Calculated properties

| Compound | Space group | Case | Method | Calculated Eg [eV] | observed |
|---|---|---|---|---|---|
| FeGe2 | Fmmm | +2% biaxial strain in the (110) plane | RPBE | 0.00 | unstrained FeGe2 (I4/mcm): band gap 0 eV (metallic, no gap) |
| SbNbP2Br2 | P-6m2 | - | PBE+D3(BJ) | 0.00 | - |
| Pb2TiVS6 | Pmm2 | +0.8% biaxial strain in the (001) plane | DFT (LDA) | 0.00 | - |
| ordered ZrNCl0.5Br0.5 | Pmm2 | - | PBEsol0 | 3.53 | - |
| WMoSeTe3 | P3m1 | -3% biaxial strain in the (0001) plane, other dimensions held | HSE06@PBE | 1.00 | - |
| wurtzite MgO | P63mc | at 3 GPa | GW (G0W0 from PBE) | 5.81 | MgO (phase not stated) at ambient pressure: band gap 7.8 eV (bulk value, approximate) |
| Sc2GaAlN4 | P3m1 | - | DFT-PBE | 2.68 | - |
| cubic ZrO2 | - | - | DFT-r2SCAN | 3.87 | band gap 5.8 eV (cubic fluorite, indirect) |
| GaAlNP | P3m1 | on the lattice of GaAlNAs | revPBE | 0.00 | - |
| ordered Zr0.5Ti0.5WSi2 | Pmm2 | +1% biaxial strain in the (100) plane | DFT-r2SCAN | 0.00 | - |
| IrNi3Ge2Si2 | Pm | +1% biaxial strain in the (001) plane | RPBE | 0.00 | - |
| ordered Sc0.25In0.25Al0.25Ga0.25N | Imma | +0.8% biaxial strain in the (010) plane | DFT (LDA) | 1.71 | - |
| ordered TiVSi1.5Ge0.5 | Pm | +2% uniaxial strain along [010] | DFT-r2SCAN | 0.00 | - |
| CsLiH4SO5 | Cm | +3% biaxial strain in the (001) plane, other dimensions held | HSE06@PBE | 5.34 | - |
| Mo6PbS8 | R-3 | -3% biaxial strain in the (0001) plane | GFN1-xTB (tight binding) | 0.00 | - |
| BaPbSn2O6 | Pmm2 | - | DFT-r2SCAN | 1.77 | - |